Calculated properties

## SrPb4 (I4/mmm)
DFT-PBEsol results
remark: without LO-TO splitting
highest phonon wavenumber at q = 0 (without LO–TO splitting): 105 cm^-1

## CdSn3S4 (P4/mmm)
PET-OMat-S (machine-learned potential) results
lowest zone-centre optic mode frequency (negative when imaginary): -53.58 cm^-1

## HfZrSi2O8 (I-4), -2.4% biaxial strain in the (001) plane
optPBE-vdW results
total energy per atom referenced to zero strain: 18.42 meV/atom
average in-plane normal stress (+ tensile, − compressive): -12.22 GPa

## HgBe7S5Se3 (P3m1)
DFT-PBEsol results
harmonic mean of the directional hole effective masses: 0.698 mₑ
isotropic shear modulus μ (Hill approximation): 49.71 GPa
Hill-averaged Young's modulus: 124.3 GPa
second-order elastic constant C11: 147.8 GPa
second-order elastic constant C12: 49.77 GPa

## Y2ZrN2 (R-3m)
PET-OMAD-S (machine-learned potential) results
remark: doubtful: it includes the strain energy of another functional's geometry
E_form: -1.5 eV atom⁻¹

## ZrSiC2 (P3m1), -2.4% biaxial strain in the (0001) plane
QSGW results
theoretical bandgap energy: 0.7 eV

## W4GaGeC2 (P-6m2), on the lattice of V4GaGeC2
hybrid DFT (HSE06) results
electronic density of states near the Fermi level (within about 0.2 eV): 0.384 states/eV per atom

## Hf2ZrIr6Pt3 (C2/m), -1.5% biaxial strain in the (001) plane
DFT (r2SCAN) results
lowest zone-centre optic mode frequency (negative when imaginary): 91.11 cm^-1

## BaTiO3 (R-3)
hybrid DFT (HSE06) results
mean atomic volume: 14 Å3/atom
measured: BaTiO3 (R3m): volume 12.84 Å³/atom (diffraction)

## Cu5In (R32)
DFT-PBEsol results
theoretical bandgap energy: 0.0 eV

## Al2CTe (I-42d)
hybrid DFT (HSE06) results
theoretical smallest valence-to-conduction band gap at the same k-point: 1.407 eV

## Cs3Ag3Sb2 (R-3m)
DFT (LDA) results
mean atomic volume: 34 Å3/atom

## Si2CGe (P-4m2), at 7.5 GPa
GFN1-xTB (tight binding) results
electronic density of states near the Fermi level (within about 0.2 eV): 0.168 states/eV per atom
avg. Fermi velocity v_F: 3.210 10⁵ m/s

## BeZn3Te4 (P-43m), -0.75% biaxial strain in the (111) plane
DFT (r2SCAN) results
remark: without LO-TO splitting
highest phonon wavenumber at q = 0 (without LO–TO splitting): 421 cm^-1

## Mo5PtAl2 (P-4m2), on the lattice of Mo5CuAl2
vdW-DF2 results
electronic density of states near the Fermi level (within about 0.2 eV): 0.760 states/eV per atom

## MgIrGa (I4mm), -1% biaxial strain in the (001) plane
PET-OMat-S (machine-learned potential) results
total energy per atom referenced to zero strain: 1.369 meV/atom
average in-plane normal stress (+ tensile, − compressive): -1.379 GPa